Simulation summary

KCr22S36 [P-1] was studied in r²SCAN+U, where its calculated energy gap equals 0.00 eV.
Within DFT (r2SCAN), LaAlBr6 [P-1] is found to have a calculated energy gap of 3.88 eV.
Cd5(OH)S4Cl [P2_1/m] was studied in HSE06+D3, where its calculated energy gap equals 2.39 eV.
Within hybrid DFT (HSE06), Sr10AgO2(PO4)6 [P-3] is found to have a calculated energy gap of 1.43 eV.
Within hybrid DFT (HSE06), Cs2Rb2CaIn2As4 [Pccm] is found to have a calculated energy gap of 1.28 eV.
BaMgH3Br [Pnma] was studied in r²SCAN0, where its calculated energy gap equals 5.41 eV.
Within hybrid DFT (HSE06), SrCaNF [Pmmn] is found to have a calculated energy gap of 2.57 eV.
BaSnAs2 [I4/mcm] was studied in hybrid DFT (HSE06), where its calculated energy gap equals 0.28 eV.
copper metaphosphate (CuP2O6) [C2/c] was studied in r²SCAN+U+rVV10, where its calculated energy gap equals 2.84 eV.
Within hybrid DFT (HSE06), SrLaMnAlO6 [P6_3/mmc] is found to have a calculated energy gap of 3.51 eV.
Sr3Ge2Sb4 [P2_1/c] was studied in DD-r²SCANH with spin-orbit coupling, where its calculated energy gap equals 0.89 eV.
Bi2MgTe4 [C2/m] was studied in HSE06 with spin-orbit coupling, where its calculated energy gap equals 0.73 eV.
Within r²SCAN+rVV10, MnGeO4 [Pbcn] is found to have a calculated energy gap of 2.24 eV.
Within hybrid DFT (HSE06), Y2O2(O2) [C2/m] is found to have a calculated energy gap of 5.05 eV.
Within DFT (r2SCAN), Tm5PdGe2 [Cmcm] (remark: 4f levels left out) is found to have a calculated energy gap of 0.00 eV.
Within DFT (r2SCAN), CsRb3InHf2ZrSbO12 [P3m1] is found to have a calculated energy gap of 3.65 eV.
α-MoO3 [Pnma] was studied in hybrid DFT (HSE06), where its calculated energy gap equals 3.28 eV. In the lab, it shows an optical gap of 3.1 eV (commercial sample, approximate, optical absorption edge).
Within hybrid DFT (HSE06), RbZn3GaS5 [C2] is found to have a calculated energy gap of 3.40 eV.
SrAl2O4 [P21] was studied in hybrid DFT (HSE06), where its calculated energy gap equals 5.95 eV. As measured, SrAl2O4 (P21) has a band gap of 6.5 eV.
Within hybrid DFT (HSE06), AgNb2Se4 [Cm] is found to have a calculated energy gap of 0.00 eV.
CsKGa2O(BO3)2 [P-31c] was studied in hybrid DFT (HSE06), where its calculated energy gap equals 5.41 eV.
HfMoCo2Si2 [P2_1/m] was studied in hybrid DFT (HSE06), where its calculated energy gap equals 0.00 eV.
Ba2ZnAlF9 [Pnma] was studied in G0W0 with spin-orbit coupling, where its calculated energy gap equals 10.39 eV.
Within hybrid DFT (HSE06), LuY2CuO6 [P-1] is found to have a calculated energy gap of 2.05 eV.
Within r²SCAN+U, AcCu7W8O32 [C2] is found to have a calculated energy gap of 0.00 eV.
K2NaNbF6 [I4/m] was studied in hybrid DFT (HSE06), where its calculated energy gap equals 2.34 eV.
Within DD-RSH-CAM with spin-orbit coupling, MgNiIn4Al4F30 [P-1] is found to have a calculated energy gap of 8.14 eV.
WMoO6 [Pmn2_1] was studied in DD-r²SCANH with spin-orbit coupling, where its calculated energy gap equals 3.17 eV.
Within HSE06 with spin-orbit coupling, SrPbSe2 [R-3m] is found to have a calculated energy gap of 1.64 eV.
Within hybrid DFT (HSE06), CdAlAsTe [Pmn2_1] is found to have a calculated energy gap of 1.64 eV.
Within hybrid DFT (HSE06), KHf2V3O12 [R-3c] is found to have a calculated energy gap of 4.48 eV.
TlAg14In6Ga7O28 [P-3] was studied in r²SCANh, where its calculated energy gap equals 1.49 eV.